{"formula": "NaLiAu2Ge2", "sg": "Imm2", "case": "neutral Na vacancy, 24-atom cell", "xc": "DFT (PBEsol)", "DOS within ~0.4 eV of E_F [states/eV per atom]": 0.320}
{"formula": "α-Al", "xc": "DFT (PBEsol)", "DOS within ~0.4 eV of E_F [states/eV per atom]": 0.399}
{"formula": "BiSb3SeSTe4", "case": "sheet", "xc": "DFT (PBEsol)", "average nearest-neighbour interatomic distance [Å]": 2.938, "vertical distance between the top and bottom atoms [Å]": 7.025, "a [Å]": 4.158, "b [Å]": 7.220, "mean separation ⟨d⟩ between selenium and its 6 closest neighbors [Å]": 2.981, "mean separation ⟨d⟩ between sulfur and its 6 closest neighbors [Å]": 2.941}
{"formula": "In3As2Sb", "sg": "No. 156", "case": "In_Sb^× defect, 24-atom cell, from the pure elements", "xc": "DFT (r2SCAN)", "remark": "doubtful: it includes the strain energy of another functional's geometry", "E_form [eV]": 1.15}
{"formula": "mullite-type Al4Bi2O9", "xc": "DFT (PBEsol)", "formation energy per atom [eV/atom]": -2.54}
{"formula": "B1 LiCl(001) surface", "case": "15.4 Å film", "xc": "DFT (PBEsol)", "ionization potential (IP) [eV]": 7.05}
{"formula": "TaC", "case": "(001) film, about 11 Å thick, with V for the outermost Ta", "xc": "DFT (PBE)", "DOS within ~0.2 eV of E_F [states/eV per atom]": 0.447}
{"formula": "ZnBe3S2Te2(11-20) surface", "sg": "No. 160", "case": "7.7 Å film", "xc": "DFT (PBE)", "surface energy γ [J/m2]": 0.29}
{"formula": "Si8C5Ge3", "sg": "P-4", "case": "B substituting for C (site 4 of 4), 1 in 10", "xc": "DFT (PBEsol)", "a [Å]": 4.830, "unit cell dimension c [Å]": 9.511, "average distance from the dopant site to its 4 nearest neighbors [Å]": 2.068, "change in cell volume per atom [%]": 1.176}
{"formula": "WP2", "sg": "Cmc21", "case": "(010) surface, 5.6 Å film", "xc": "DFT (PBEsol)", "surface energy γ [J/m2]": 1.66}
{"formula": "Li2Ga2Te3Se", "sg": "Fmm2", "xc": "r2SCAN+rVV10", "remark": "doubtful: it includes the strain energy of another functional's geometry", "excess enthalpy over a mechanical mixture of P-4m2 LiGaSe2 and P-4m2 LiGaTe2 [meV per atom]": 7.660}
{"formula": "PtSeTe", "sg": "No. 156", "xc": "DFT (PBEsol)", "DOS within ~0.2 eV of E_F [states/eV per atom]": 0.331, "average v_F [10⁵ m/s]": 5.393}
{"formula": "W2MoO9", "sg": "No. 65", "xc": "DFT (r2SCAN)", "computed electronic band gap [eV]": 0.56}
{"formula": "Li6VBr2Cl6", "sg": "Fm-3m", "xc": "DFT (PBEsol)", "remark": "doubtful: it includes the strain energy of another functional's geometry", "formation energy per atom [eV/atom]": -1.68}
{"formula": "tiemannite (HgSe)", "case": "(110) facet, 20.0 Å film", "xc": "LAK", "remark": "doubtful: it includes the strain energy of another functional's geometry", "surface energy γ [J/m2]": 0.21}
{"formula": "AlGaO3(11-20) surface", "sg": "No. 161", "case": "4.9 Å film", "xc": "DFT (PBE)", "ionization potential (IP) [eV]": 6.79}
{"formula": "MoWS2Se2", "sg": "No. 187", "case": "Nb_W defect, 1 in 4", "xc": "GFN1-xTB (tight binding)", "computed widest band gap in the vicinity of the Fermi level [eV]": 0.987, "computed gap between the highest occupied and lowest unoccupied levels [eV]": 0.000, "observed": "MoWS2Se2 (alloy, P63/mmc): optical gap 1.74 eV (nanostructure, UV-Vis absorbance)"}
{"formula": "HfSSe", "sg": "P21/m", "case": "sheet, 1 layer", "xc": "DFT (LDA)", "conduction band minimum below the vacuum level [eV]": 5.28}
{"formula": "WTe2", "sg": "Pmn21", "case": "sheet, 1 layer", "xc": "PBE+D3(BJ)", "vacuum work function [eV]": 4.35, "observed": "WTe2 (Pmn21): work function 4.9 eV ((001) face, laser ARPES)"}
{"formula": "NiCoFe(11-20) surface", "sg": "No. 156", "case": "6.0 Å film", "xc": "DFT (PBE)", "surface energy γ [J/m2]": 2.12}
{"formula": "HfCeN2", "case": "(110) film, about 7 Å thick ({100} on the underlying cubic axes), with Lu for the outermost Ce", "xc": "DFT (PBE)", "remark": "doubtful", "vacuum work function [eV]": 2.27}
{"formula": "InAlTeSe", "case": "sheet", "xc": "MACE-MPA-0+D3(BJ) (machine-learned potential)", "mixing energy relative to isostructural In2TeSe and Al2TeSe sheets [meV per atom]": 0.500}
{"formula": "Sb2Se2Te", "sg": "R-3m", "case": "Bi substituting for Te, 1 in 7", "xc": "PET-OMat-S+D3(BJ) (machine-learned potential)", "substitution energy [eV]": 1.14}
{"formula": "In2GaAs2Sb", "sg": "Imm2", "case": "(100) surface, 8.6 Å film", "xc": "DFT (PBEsol)", "computed minimum direct band gap [eV]": 0.936}
{"formula": "Ga3AlO6", "sg": "R3", "xc": "SevenNet-l3i5 (machine-learned potential)", "volume [A^3/atom]": 9.7}
{"formula": "L12 Cu3Au(111) surface", "sg": "No. 221", "case": "10.7 Å film", "xc": "MACE-MPA-0 (machine-learned potential)", "surface energy γ [J/m2]": 0.99}
{"formula": "Al3GaN4", "sg": "P-43m", "xc": "DFT (PBE)", "volume [A^3/atom]": 10.9}
{"formula": "B3 AlAs(110) surface", "case": "8.0 Å film", "xc": "CHGNet 0.3.0 (machine-learned potential)", "surface energy γ [J/m2]": 0.42}
{"formula": "TaNbO5", "sg": "Pm", "case": "Hf substituting for Ta, 1 in 4", "xc": "HSEsol", "remark": "doubtful", "total spin moment m_s of the cell [μB]": 0.000, "maximum spin magnetic moment on a single atom [μB]": 0.000}
{"formula": "WGeSi", "sg": "No. 107", "case": "V_W^× defect, 27-atom cell, from the pure elements", "xc": "PW91", "remark": "doubtful: it includes the strain energy of another functional's geometry", "E_form [eV]": 1.95}
{"formula": "Ga2InAlSc2N6", "sg": "No. 5", "xc": "DFT (LDA)", "remark": "doubtful", "effective mass of electrons [m_e]": 0.76}
{"formula": "NbTaVC3", "sg": "No. 156", "case": "Hf_Nb defect, 1 in 4", "xc": "DFT (r2SCAN)", "remark": "doubtful: the cells may differ in a second way, such as a distortion that only some of them made, so their differences needn't come from the stated change", "substitution energy [eV]": -1.06}